First-principles data

Task: estimate the PET-OMat-S (machine-learned potential) result for trigonal YbZn2Sb2 (P-3m1) (remark: doubtful: it relaxed to a cell whose proportions differ from the given one's by over 8%).
Answer: mean atomic volume 24.8 Å³ per atom

Q: What does DFT-PBE give for hexagonal LuNi5 (P6/mmm)?
A: The mean atomic volume is 13.4 Å³ per atom.
Measurements on LuNi5 (P6/mmm) find a volume of 13.39 Å³/atom (diffraction).